Simulation summary

ScPtSi(100) slab (Pnma) by r²SCAN -> surface formation energy 1.8 J m-2
Ni7RuO16 (P-3m1) by r2SCAN+U+rVV10 -> bulk modulus B 83 GPa
MgTi4N5 (I4/m) by r²SCAN -> formation energy per atom -1.8 eV per atom
PtAg5 (P-3m1) by r²SCAN -> magnetization M 0.0 μB per atom
NbSi7O16 (P1) by r²SCAN (remark: the magnetic order is undecided) -> maximum local moment m_max 0.39 Bohr magnetons, saturation magnetisation μ_0M_s 0.03 T, magnetic energy difference ΔE = E_other − EFM (lowest-energy other order) 0.0 meV per magnetic atom
Pb8Zr4Ti3SiO24 (I4mm) by r2SCANh -> calculated energy gap including spin-orbit interaction 3.19 eV, mass density 8.20 g/cm3, energy relative to competing phases 73 meV per atom
GeSiS4 (I-4), Sn on S's site by the study of a defect (r2SCAN, against HSE06's band edges) -> E_form (mid-gap Fermi level, growth conditions favoring the defect) 2.16 eV
Sr7Zr(BO3)6 (R-3) by derived from HSE06, and from the study of self-trapping (r2SCAN, with the carrier's self-interaction removed), with any spin-orbit correction -> calculated Eg (incl. any SOC shift) − STH level depth 3.39 eV
La3Ga5O12 (Ia-3d), Cr on Ga's site by the study of a defect (r2SCAN, against HSE06's band edges) -> E_form (mid-gap Fermi level, growth conditions favoring the defect) 0.04 eV, E_form (lowest-energy defect site, midgap EF, growth conditions favouring the defect) 0.04 eV
Hf2Ge(103) slab (I4/mcm) by r2SCAN+rVV10 -> surface formation energy 2.5 J m-2
AgVI3 (R-3) by r2SCAN+U+rVV10 -> calculated smallest direct gap 2.67 eV
ScHf5 (P-62m) by r²SCAN -> magnetization M 0.0 μB per atom
FeCo3Al2(11-20) slab (P-3m1) by r²SCAN -> electron work function 4.8 eV
HfZr4N (C2/c), C_i by r²SCAN -> E_bind (single C interstitial) 1.91 eV, volume change on inserting one C atom 5.5 Å³, change in total magnetization of the cell upon insertion of one C atom 0.00 Bohr magnetons
Sc10Ge3Te3 (P-62m) by r²SCAN -> maximum local moment m_max 0.38 Bohr magnetons, saturation magnetisation μ_0M_s 0.11 T, absolute value of the spin polarization at EF 11 %, magnetic energy difference ΔE = E_other − EFM (lowest-energy other order) 7 meV per magnetic atom
Bi2Ga4O9 (P2_12_12) by HSE06 -> calculated smallest direct gap 4.23 eV; vs observed: Bi2Ga4O9 (Pbam): band gap = 2.75 eV (powder)
Sr2Au3Zn5 (Ibam), (321) surface by r²SCAN -> surface formation energy 0.8 J m-2
ZrO2 (Pca2_1) by G0W0@r2SCAN -> calculated G0W0 band gap 5.82 eV; vs observed: ZrO2 (phase not stated): band gap = 5.8 eV
YNi2(331) slab (Fd-3m), spin-paired calculation by r²SCAN -> surface formation energy 1.6 J m-2
Hf2N2S (Immm) by HSE06 -> calculated Eg 3.2 eV
Sc2InN (P63/mmc) by r²SCAN -> volume per atom 17 A^3/atom
CaCo4O8 (C2/m) by r2SCAN+U -> bulk modulus B 106 GPa
NiGe53 (F-43m) by r²SCAN -> volume per atom 23 A^3/atom
MgPd (P4/mmm), spin-paired calculation by r²SCAN -> formation energy per atom -0.7 eV per atom